Q: What does r2SCAN give for tetragonal Pd12Te5 (I4/m)?
A: The modulus of rigidity (G) is 14 GPa and the Young's modulus is 41 GPa.

Task: estimate the r2SCAN result for trigonal MgAl2Si2 (P-3m1).
Answer: cell volume per atom 19.0 Å³ per atom

Q: What does PBE give for monoclinic NiS2 (P21/c)?
A: The cell volume per atom is 19.9 Å³ per atom.
As measured, NiS2 (Pa-3) has a volume of 15.32 Å³/atom (295 K, diffraction).

Task: estimate the r2SCAN result for monoclinic SrAlF5 (P21/m).
Answer: magnetization M 0.00 μB/atom

Task: estimate the r2SCAN+rVV10 result for tetragonal Cs2Cu2TiSe4 (P42/mcm).
Answer: cell volume per atom 26.8 Å³ per atom
Experimentally, it has a volume of 27.08 Å³/atom (153 K, diffraction).

Q: What does r2SCAN+D4 give for monoclinic (C6O2Cl4)(Cl2) (C2/m)?
A: The computed lowest direct bandgap is 1.71 eV.

Task: estimate the r2SCAN result for PaN2 (C2/m).
Answer: cell volume per atom 13.5 Å³ per atom

Task: estimate the phonons alone in PBEsol, with the spins held in order, at 300 K result for cubic Fe2Ni6N (Fm-3m).
Answer: intrinsic (phonon-limited) resistivity ρ at 300 K 45.71 μΩ-cm and phonon-limited electron MFP at 300 K 13.9 nm